Simulation summary

At the LDA level, Sc3GaAl2N6 (No. 8) shows a calculated band gap of 2.75 eV.
According to HSE06, the (1 0 0) orthorhombic lanthanum titanium trioxide surface (5.6 Å thick film) has a calculated band gap of 0.00 eV. In the lab, bulk LaTiO3 (Pnma) shows a band gap of 0.2 eV (300 K, optical conductivity).
At the SCAN+rVV10 level, a (110) thin film of CrIr4 (approx. thickness: 8 Å, orientation: {210} (parent cubic basis), substitution: Co for outermost Ir) shows a calculated band gap of 0.00 eV.
At the LDA level, the (11-20) Cd4SnS4Se surface (No. 160) (5.8 Å thick film) (remark: doubtful: the cell's symmetry or starting geometry may have kept it from a lower structure) shows a calculated band gap of 0.00 eV.